Simulation summary

At the HSE06 hybrid DFT level, rutile-type SiO$_{2}$ shows a calculated largest eigenvalue gap in the neighborhood of the Fermi level of 7.771 eV and a calculated energy gap between occupied and unoccupied states of 7.771 eV. As measured, it has an optical gap of 8.75 eV (single crystal, 290 K, optical absorption threshold). According to HSE06 hybrid DFT, the (010) surface of TiTaMo3 (space group Fmm2) (4.5 Å film) (remark: doubtful: it includes the strain energy of another functional's geometry) has a surface energy σ of 2.67 J/m^2. According to MACE-MPA-0 (machine-learned potential), MnRuBi2P2 (space group Pm) has a bulk modulus B of 44 GPa. At the DFT (PBEsol) level, a neutral As-site vacancy (site 1 of 5) in ordered Ga$_{0.75}$Al$_{0.25}$P$_{0.375}$As$_{0.625}$ (space group Pm) (32-atom cell, from the pure elements) shows a defect formation energy of 2.98 eV. At the PET-OMat-S (machine-learned potential) level, a neutral Br vacancy (next to 1 Hg) in Cs2PtHgBr6 (space group I4/mmm) (30-atom cell, from the pure elements) shows a defect formation energy of 1.53 eV. According to N12, a (110) slab of Yb-Ir compound YbIr (space group Pm$\bar{3}$m) (13.9 Å film) has an E$_{vac}$ − E$_{F}$ of 3.21 eV. At the r2SCAN meta-GGA level, a neutral In vacancy (site 5 of 5) in In5GaPSb5 (space group Cm) (36-atom cell) shows a mean radial shift ⟨Δr⟩ of the defect's first neighbours (negative if inward) of -0.421 Å and a largest atomic shift in the host crystal of 0.493 Å. According to DFT (PBEsol), Yb$_{2}$InGe$_{2}$ (ytterbium indium germanide) (space group P4/mbm) (remark: doubtful: two programs disagree under PBEsol) has a D(E) averaged from about 0.4 eV below to about 0.4 eV above E$_{F}$ of 4.496 states/eV per atom. According to r2SCAN meta-GGA, a Zr substitutional on W in D019 WIr$_{3}$ (1 in 6) has a unit cell dimension a of 5.527 Å, a cell length c of 4.417 Å, a mean distance between the dopant and its 12 nearest neighbours of 2.784 Å and a per-atom volume change ΔV/V$_{0}$ of 1.144 %. At the HSE06 hybrid DFT level, the Y-Pd-Sn compound YPd$_{2}$Sn$_{2}$ (space group P4/nmm) shows a D(E) averaged from about 0.2 eV below to about 0.2 eV above E$_{F}$ of 0.427 states/eV per atom. According to r²SCAN+SOC, a (101) slab of Sc-Au-Cu compound Sc$_{3}$Au$_{2}$Cu (space group P4/mmm) (6.3 Å film) has a calculated band-gap energy of 0.00 eV. According to DFT (PBEsol), a Si substitutional on Sb (6-fold site) in a sheet of ordered BiSbS$_{1.5}$Se$_{1.5}$ (1 in 12) has a unit cell dimension a of 4.021 Å, a lattice constant b of 9.781 Å, a distance between the outermost atomic planes of 5.924 Å and a relative change in area per atom of 0.584 %. At the r2SCAN meta-GGA level, MnPd5S (space group P4/mmm) shows a D(E) averaged from about 0.4 eV below to about 0.4 eV above E$_{F}$ of 0.395 states/eV per atom, a DOS spin polarization near E$_{F}$ of 10.83 % and a maximum local spin moment of 4.408 Bohr magnetons. According to r²SCAN+D3(BJ), a neutral Mg-site vacancy (site 3 of 3) in Mg$_{2}$ZnO$_{3}$ (magnesium zinc oxide) (space group Cmmm) (48-atom cell) has a calculated energy gap between occupied and unoccupied states of 0.000 eV. According to DFT-LDA, an In substitutional on Pt in Li$_{2}$PtH$_{6}$ (lithium platinum hydride) (space group Fm$\bar{3}$m) (1 in 8) has a net magnetic moment of the simulation cell (spin only) of 1 Bohr magnetons and a maximum local spin moment of 0.042 Bohr magnetons. At the rVV10 level, a Hf substitutional on Ti (7-fold site) in Ti$_{5}$Te$_{4}$ (titanium telluride) (space group I4/m) (1 in 15) shows a D(E) averaged from about 0.4 eV below to about 0.4 eV above E$_{F}$ of 0.901 states/eV per atom.